Compound  Space group  System  Theory  Remark  Result  experiment
Ru2CoNiAl4  R-3m  -  PET-OMat-S (machine-learned potential)  -  formation energy per atom -0.67 eV per atom  -
VTaO4  Pnc2  -  PBE  -  DOS near E_F (about ±0.4 eV) 0.381 states/eV per atom; spin polarization near E_F 99.52 %; maximum site-projected spin moment 1.769 Bohr magnetons  -
Zn3S2Se  P3m1  (11-20)-plane biaxial strain: +2.4%  PBEsol  -  hole effective mass (harmonic mean over directions) 0.298 m_0  -
Hf3S4Se2  Cm  -  LDA  -  theoretical lowest direct band-gap energy E_dir 0.796 eV  -
HfMoCN  P3m1  -3% biaxial strain in the (0001) plane  LAK  -  DOS near E_F (about ±0.2 eV) 0.341 states/eV per atom; Fermi velocity averaged over the Fermi surface 3.776 10⁵ m/s  -
Zr3Mo2AlN6  P3m1  -  SevenNet-l3i5 (machine-learned potential)  -  lowest optical phonon frequency at Γ (imaginary shown as negative) 12.06 cm^-1  -
wurtzite InN  P63mc  (0001)-plane biaxial strain: +1.5%  MACE-MPA-0 (machine-learned potential)  without LO-TO splitting  highest optical phonon frequency at Γ 535 cm^-1  InN (F-43m): highest zone-centre phonon 457 cm⁻¹ (film, Raman scattering)
cubic ZnTe  -  +1.5% (001) biaxial strain, out-of-plane dimension fixed  PBE  without LO-TO splitting  highest optical phonon frequency at Γ 161 cm^-1  unstrained ZnTe (zinc blende, F-43m): highest zone-centre phonon 177 cm⁻¹ (single crystal, 300 K, off-resonance Raman)
Ni3Pd  Cmmm  -  PET-OMat-S (machine-learned potential)  -  cell volume per atom 12.2 A^3/atom  -
W3VS5Se3  P3m1  (0001)-plane biaxial strain: +1%  rev-vdW-DF2  -  DOS near E_F (about ±0.4 eV) 0.197 states/eV per atom; spin polarization near E_F -14.67 %; maximum site-projected spin moment 0.726 Bohr magnetons; energy difference ΔE with respect to the unstrained lattice 2.787 meV per atom; direction-averaged in-plane stress σ_ip (positive for tension) 2.418 GPa  -
BaReO3  P63/mmc  -  rev-vdW-DF2+U  -  DOS at the Fermi level 0.157 states/eV per atom  -
antifluorite Mg2Sn  Fm-3m  +3% [001]/[110] shear strain  PBE  without LO-TO splitting  highest optical phonon frequency at Γ 211 cm^-1  unstrained Mg2Sn (antifluorite, Fm-3m): highest zone-centre phonon 221 cm⁻¹ (ceramic, 300 K, Raman spectroscopy)
B6Sb  R-3m  -  PBEsol  -  Debye temperature Θ_D from the average sound velocity 848.9 K  -
In2MnSnTe4  I-42m  +1.6% biaxial strain in the (001) plane, other dimensions held  PBEsol  -  mean distance to the closest neighbouring atom 2.899 Å; shortest Mn nearest-neighbour distance 2.715 Å; longest Mn bond length in the first coordination shell 2.715 Å  -
HfW2TaSi4  Pm  -  rSCAN  -  theoretical bandgap energy 0.00 eV  -
SrHfP2  R-3m  at a pressure of 1 GPa  LAK  -  DOS near E_F (about ±0.2 eV) 0.081 states/eV per atom  -
PtMgO2  R-3m  -  SevenNet-l3i5 (machine-learned potential)  -  c44 30.96 GPa; ν_H 0.344; longitudinal sound velocity v_l (polycrystalline) 4.752 km/s; S-wave velocity of the polycrystalline material 2.319 km/s; Debye temperature Θ_D from the average sound velocity 340.7 K  -
TaSiGe2  P-4m2  -  r2SCAN  -  crystallographic density D_x 6.305 g/cm3; mean distance to the closest neighbouring atom 2.449 Å; lattice parameter a 3.921 Å; cell length c 6.069 Å; average Ta-site bond length (4 nearest neighbors) 2.543 Å  -
K3Au3Sb2  R-3m  ε_[0001] = -0.75%, uniaxial  PBE  -  energy difference ΔE with respect to the unstrained lattice 0.185 meV per atom; stress along the uniaxial loading direction (positive for tension) -0.236 GPa  -
CsRbCd2F6  Fm-3m  ε_[111] = +1%, uniaxial  PW91  doubtful  hole effective mass (harmonic mean over directions) 1.019 m_0  -
W2MoN3  P-6m2  -  SevenNet-l3i5 (machine-learned potential)  -  lowest optical phonon frequency at Γ (imaginary shown as negative) 58.86 cm^-1  -
Ti3NbCo12  Cmmm  (010)-plane biaxial strain: -0.75%  PBEsol  -  lattice parameter a 7.020 Å; b 10.06 Å; cell length c 4.964 Å; crystallographic density D_x 8.938 g/cm3; mean distance to the closest neighbouring atom 2.471 Å; shortest Co nearest-neighbour distance 2.465 Å  -
beta-Li3Sb  -  -  PBE  -  hole effective mass (harmonic mean over directions) 0.285 m_0  -
PbZrO2Se  P4/mmm  -  PBEsol  -  formation energy per atom -1.88 eV per atom  -
Ge3Si3N8  C2  cell parameters taken from Zr3Si3N8  HSE06@PBE  -  theoretical lowest direct band-gap energy E_dir 2.659 eV  -
V2PAsS6  Cm  -  r2SCAN  -  net magnetic moment μ 0.40 μ_B/atom  -
BiVBr6  -  nanosheet, ε = +3% along the shortest lattice translation, zero transverse strain  WC  -  conduction band minimum below the vacuum level 5.74 eV  -
W2Mo2Se3STe4  -  nanosheet  PBE  doubtful  ionisation energy 5.52 eV  -
Ca3Mn2O7  Cmcm  (001)-plane biaxial strain: -3.6%  PBEsol  doubtful  energy difference ΔE with respect to the unstrained lattice 33.56 meV per atom  -
Au2NiSn  F-43m  -  PBEsol  -  crystallographic density D_x 14.28 g/cm3; mean distance to the closest neighbouring atom 2.784 Å; lattice parameter a 6.429 Å; average Au-site bond length (8 nearest neighbors) 2.784 Å  -
AgFePO4  P21/c  -  PBE+U  -  cell volume per atom 15.1 A^3/atom  -
Ga3AsP2O12  C2  -1.6% biaxial strain in the (001) plane  PBEsol  -  cell volume per atom 12.9 A^3/atom  -